CsBiO₂ in C2/c | PBE (remark: without LO-TO splitting) | highest phonon wavenumber at q = 0 (without LO–TO splitting) 536 cm^-1
ordered As₂S₀.₅Se₂.₅, free-standing 2D crystal | HSE06@PBE | electron affinity (EA) 4.3 eV
VAl₃O₆ in R3 | MACE-MPA-0 (machine-learned potential) | elastic stiffness c44 102.6 GPa | ν_VRH 0.284 | longitudinal wave velocity of the polycrystalline aggregate 9.440 km/s | shear sound speed (polycrystalline) 5.185 km/s | θ_D from elastic constants 821.0 K
Sr₂CoTeO₆ in I4/m | PW91+U (remark: doubtful: the run may have ended in a false, metastable or unconverged electronic or spin state) | DOS near E_F (about ±0.2 eV) 0.449 states/eV per atom | spin polarization near the Fermi level -99.99 %
NbSeTe, sheet, -1% biaxial strain in its plane | PBE | DOS near E_F (about ±0.2 eV) 0.947 states/eV per atom
Ni₇Si₄ in P6̄m2 | MACE-MPA-0 (machine-learned potential) | lowest zone-center optical phonon frequency (negative if imaginary) 63.38 cm^-1
Sr₂SnFeO₆ in Fm3̄m | LAK | DOS near E_F (about ±0.2 eV) 0.145 states/eV per atom | spin polarization near the Fermi level 99.35 % | maximum site-projected spin moment 3.624 Bohr magnetons
ReTe₂ in R3m | PBE | density of states at the Fermi level 0.832 states/eV per atom | avg. Fermi velocity v_F 2.401 10⁵ m/s
ordered InTe₀.₂₅Se₀.₅S₀.₂₅ in P3m1 | PBE+D3(BJ) | electron band mass 0.07 m_e
ordered W₀.₅Mo₀.₅O₃ in Pmn2₁ | r²SCAN+rVV10 | lattice constant a 3.720 Å | length of lattice vector b 13.76 Å | cell parameter along the c axis 3.833 Å | calculated density 6.363 g/cc | ⟨d_NN⟩ 1.776 Å | shortest O nearest-neighbour distance 1.673 Å
ordered Mg₀.₅Cd₀.₂₅Zn₀.₂₅O in P4/mmm, -1.5% biaxial strain in the (100) plane | MACE-MPA-0 (machine-learned potential) (remark: without LO-TO splitting) | highest phonon wavenumber at q = 0 (without LO–TO splitting) 573 cm^-1
GaAlS₃ in R3̄ | LDA | hole eff. mass (directional harmonic avg.) 0.593 m_e | modulus of rigidity (Hill average) 41.82 GPa | Hill-averaged Young's modulus 110.4 GPa | elastic stiffness c11 176.6 GPa | elastic stiffness c12 79.01 GPa
ZrPtS₄ in P2/m, +3% uniaxial strain along [001], other dimensions held | PBE0@PBE | calculated lowest direct band-gap energy E_dir 2.290 eV
ordered BaZr₀.₅Ti₀.₅O₃ in Fm3̄m | r2SCAN | calculated lowest direct band-gap energy E_dir 2.807 eV
ordered WSe₁.₇₅Te₀.₂₅ in P3m1, -1.5% biaxial strain in the (0001) plane | PBE0@PBE | calculated lowest direct band-gap energy E_dir 2.401 eV
ErNbC₂ in R3̄m | SevenNet-0 (machine-learned potential) | average volume per atom 13 Å³/atom
PbBi in C2/m, +0.8% biaxial strain in the (001) plane | PBE (remark: doubtful) | lattice constant a 16.07 Å
TiMoS2Se2 in P3m1, +4.5% biaxial strain in the (0001) plane, other dimensions held | rVV10 | calculated bandgap energy 0.0 eV
ordered Ga₀.₅Al₀.₅P₀.₅Sb₀.₅ in P3m1 | LDA | ΔH_f -0.3 eV atom⁻¹
Zn₂Al₅ in C2/m | PBE | average volume per atom 16 Å³/atom
ordered Ba₀.₅Ca₀.₅SnO₃ in P4/mmm | PBE | calculated density 6.074 g/cc | ⟨d_NN⟩ 2.225 Å | lattice constant a 5.829 Å | cell parameter along the c axis 4.110 Å | mean bond length between the Sn site and its 6 nearest neighbours 2.059 Å
ordered InGa₀.₅Al₀.₅O₃ in P6̄m2, -4.5% biaxial strain in the (0001) plane | PBE | strain along the (0001) plane normal 3.861 %
Zn₃Ge₂ in P4/mbm | PBE | average volume per atom 18 Å³/atom
cubic diamond (C), -1% biaxial strain in the (001) plane | r2SCAN | average volume per atom 6 Å³/atom; vs experiment: unstrained C (Fd-3m): volume = 5.67 Å³/atom (diffraction)
Ba₂ZrTaO₆ in P4/mmm, +1% uniaxial strain along [100] | MACE-MPA-0 (machine-learned potential) | E(ε) − E(0) 1.075 meV/atom | applied uniaxial stress (σ > 0 for tension) 2.292 GPa
ordered AlTe₀.₂₅Se₀.₂₅S₀.₅ in P3m1 | PBE+D3(BJ) (remark: doubtful) | mean high-frequency relative permittivity 6.962
antiperovskite CdCNi₃ in Pm3̄m | PBEsol | average volume per atom 11 Å³/atom
FePtPdNi in Cmmm | PET-OMat-S (machine-learned potential) | lowest zone-center optical phonon frequency (negative if imaginary) 64.84 cm^-1
ilmenite NiTiO₃ | AM05 | maximum site-projected spin moment 1.499 Bohr magnetons; vs experiment: ordered moment = 2.3 μB (for Ni, neutron diffraction)
AlB₇N₈ in Imm2, at 2 GPa | PBE+D3(BJ) | longest Al–neighbour distance in the first coordination sphere 1.636 Å | relative volume variation -5.205 %
Hf₂MnCo in P4/mmm, P4/mmm order with 67% unlike pairs | SevenNet-l3i5 (machine-learned potential) | energy difference ΔE with respect to the P4/mmm arrangement having 33% dissimilar-atom pairs 23.29 meV/atom
Ge₅Sn in P2/m, +1.2% biaxial strain in the (001) plane | LDA | DOS near E_F (about ±0.4 eV) 0.074 states/eV per atom